First-principles data

When In5P4As [R3m] is calculated with PBE0+D3(BJ)-ATM, the computed E$_{g}$^dir is 1.439 eV.
We ran HSE06@PBE on an ultrathin sheet of ordered In$_{0.5}$Ga$_{0.5}$Se$_{0.5}$Te$_{0.5}$ [R3m] (1 ML) and found that its computed E$_{g}$^dir is 1.079 eV.
When AlNbO$_{4}$ [Pbcn] is calculated with r2SCAN+D3(BJ), the computed E$_{g}$^dir is 3.332 eV.
We ran HSE06@PBE on the (101) face of reidite (ZrSiO$_{4}$) [I4$_{1}$/a] (12.9-Å-thick slab) and found that its computed E$_{g}$^dir is 5.755 eV.
Experimentally, bulk Bi2Te3 (R-3m) has a smallest direct gap of 0.18 eV. When an ultrathin sheet of Bi$_{2}$Te$_{3}$ [R-3m] (2-layer-thick film) is calculated with PBE+D3(BJ), the computed E$_{g}$^dir is 0.587 eV.
When Sc$_{5}$AlN$_{6}$ (100) [C2/m] (6.7-Å-thick slab) is calculated with DFT (PBE), the computed E$_{g}$^dir is 0.491 eV.
We ran HSE06@PBE on a film with its surfaces parallel to the (100) planes of Al$_{2}$O$_{3}$ (thickness ≈ 12 Å) and found that its computed E$_{g}$^dir is 6.191 eV.
When Zr0.5Ti0.5O2 (alloy, Pbcn) is measured, the band gap is 3.65 eV (diffuse reflectance at room temperature). We ran HSE03 on ordered Zr$_{0.5}$Ti$_{0.5}$O$_{2}$ [I-4m2] and found that its computed E$_{g}$^dir is 3.645 eV.
We ran PBE0@PBE on Ge$_{2}$N$_{2}$O (010) [Cmc2$_{1}$] (11.6-Å-thick slab) and found that its computed E$_{g}$^dir is 3.785 eV.
Experiment gives bulk AlH3 (R-3c) an optical gap of 3.72 eV (powder, UV-vis diffuse reflectance absorption edge). We ran PBE0@PBE on the (11-20) surface of AlH3 [R-3c] (4.5 Å film) and found that its computed E$_{g}$^dir is 4.897 eV.
Experiment gives CdI2 (P63mc) a smallest direct gap of 3.8 eV (at an unstated temperature, by optical reflectivity, on a single crystal). We ran hybrid DFT (HSE06) on 6H-CdI$_{2}$ [P3m1] and found that its computed E$_{g}$^dir is 3.420 eV.
When ordered In$_{0.25}$Ga$_{0.25}$Al$_{0.5}$N (11-20) [P3m1] (8.1-Å-thick slab) is calculated with HSE06@PBE, the computed E$_{g}$^dir is 2.350 eV.
When a film with its surfaces parallel to the (110) planes of CsI (approx. thickness 11 Å, Rb instead of the outermost Cs) is calculated with HSEsol, the computed E$_{g}$^dir is 4.274 eV.
We ran RPBE on PbAs$_{2}$O$_{6}$ (11-20) [P-31m] (7.5-Å-thick slab) and found that its computed E$_{g}$^dir is 2.942 eV.
We ran HSE06@PBE on PbZnPF (100) [P4/nmm] (5.9-Å-thick slab) and found that its computed E$_{g}$^dir is 1.663 eV.
Experiment gives bulk Ga0.5In0.5P (alloy, F-43m) a band gap of 1.9 eV (298 K, direct, random alloy (disordered Ga/In)). When the (11-20) surface of InGaP2 [P3m1] (4.0 Å film) is calculated with DFT (PBEsol), the computed E$_{g}$^dir is 1.963 eV.
We ran DFT (PBE) on ordered Cs$_{0.5}$Rb$_{0.5}$O [Imm2] and found that its computed E$_{g}$^dir is 1.936 eV.
As measured, MgZnO2 (alloy, P63mc) has a band gap of 4.5 eV (film). When the (010) surface of MgZnO2 [Cm] (6.6 Å film) is calculated with HSE06@PBE, the computed E$_{g}$^dir is 3.805 eV.
When rhombohedral Al$_{4}$C$_{3}$ (11-20) (8.4-Å-thick slab) is calculated with DFT (r2SCAN), the computed E$_{g}$^dir is 1.422 eV.
We ran PBE0@PBE on MgBe$_{3}$O$_{4}$ (010) [Cm] (7.1-Å-thick slab) and found that its computed E$_{g}$^dir is 6.289 eV.
We ran HSE06@PBE on Na$_{2}$ZnGeO$_{4}$ [C2/m] and found that its computed E$_{g}$^dir is 3.642 eV.
As measured, bulk Si3N4 (c (cubic), Fd-3m) has a band gap of 4.8 eV. We ran LAK on the (0001) surface of beta-Si3N4 [P63/m] (7.2 Å film) and found that its computed E$_{g}$^dir is 2.486 eV.
As measured, bulk BeTe (zinc blende, F-43m) has a smallest direct gap of 4.1 eV (300 K, optical reflection). We ran HSE06@PBE on the (110) surface of BeTe [F-43m] (5.9 Å film) and found that its computed E$_{g}$^dir is 2.622 eV.
When an ultrathin sheet of Hf$_{2}$ZrS$_{2}$Se$_{4}$ [Cm] (1 ML) is calculated with PBE0@PBE, the computed E$_{g}$^dir is 2.206 eV.